FeSb3 skutterudite by GGA-PBEsol => bulk modulus B_0 91 GPa [lab value: bulk modulus 86 GPa (skutterudite (CoAs3 type), powder, high-pressure XRD)]
YCaNa3Se4 [P-43m, #215] by SevenNet-l3i5 (machine-learned potential) => bulk modulus B_0 32 GPa
CsBaI3 [Pm-3m] by GGA-PBEsol => bulk modulus B_0 13 GPa
NiAg3 [P4/mmm] by PET-OMat-S (machine-learned potential) => bulk modulus B_0 105 GPa
Au [Fm-3m, #225] by SCAN => bulk modulus B_0 168 GPa [lab value: bulk modulus 180 GPa (fcc)]
Cd2AsCl [R3m, #160] by PBE+D3(BJ) => bulk modulus B_0 30 GPa
Sn [P6_3/mmc, #194] by LDA => bulk modulus B_0 46 GPa [lab value: Sn (I41/amd): bulk modulus 58.2 GPa (cast)]
ZrGeO4 [Cmmm, #65] by SevenNet-0 (machine-learned potential) => bulk modulus B_0 196 GPa [lab value: ZrGeO4 (I41/a): bulk modulus 238 GPa]
wurtzite BP [P6_3mc, #186] by rev-vdW-DF2 => bulk modulus B_0 162 GPa [lab value: BP (F-43m): bulk modulus 173 GPa]
Al2GaIn3N6 [P3m1, #156] by GGA-PBEsol => bulk modulus B_0 159 GPa
ZnCdSiO4 [Imma, #74] by MACE-MPA-0 (machine-learned potential) => bulk modulus B_0 123 GPa
Sc4GeO8 [C2/m, #12] by SevenNet-l3i5+D3(BJ) (machine-learned potential) => bulk modulus B_0 124 GPa
Na [Im-3m] by AM05 => bulk modulus B_0 10 GPa [lab value: bulk modulus 6.8 GPa (bcc, 298 K)]
ordered Sc0.75Ga0.25N [P4/mmm, #123], on the lattice of Sc3InN4 by PET-OMat-S (machine-learned potential) => bulk modulus B_0 149 GPa
cristobalite-type BPO4 [I-4, #82] by PET-MAD-S 1.6 (machine-learned potential) => bulk modulus B_0 58 GPa [lab value: bulk modulus 56 GPa (powder, high-pressure X-ray diffraction)]
fcc Pt by PET-MAD-S 1.6 (machine-learned potential) => bulk modulus B_0 215 GPa [lab value: bulk modulus 280 GPa (isothermal)]
ordered Sn0.2Si0.8C [I-4m2, #119] by PET-MAD-S 1.6 (machine-learned potential) => bulk modulus B_0 194 GPa
MgZnSSe [R3m] by PET-OMAD-S (machine-learned potential) => bulk modulus B_0 58 GPa
PdRb2C2 [P-3m1, #164] by PET-OMat-S+D3(BJ) (machine-learned potential) => bulk modulus B_0 34 GPa
HgCdSeTe [P3m1, #156] by MACE-MPA-0 (machine-learned potential) => bulk modulus B_0 37 GPa
Al3S4 [Fd-3m] by GGA-PBEsol => bulk modulus B_0 89 GPa
Ni8PdMg3 [P-4m2, #115] by SevenNet-l3i5 (machine-learned potential) => bulk modulus B_0 140 GPa
antifluorite Cu2S by SevenNet-l3i5 (machine-learned potential) => bulk modulus B_0 106 GPa
HgCdSSe [Pmm2, #25] by PET-MAD-S 1.6 (machine-learned potential) => bulk modulus B_0 51 GPa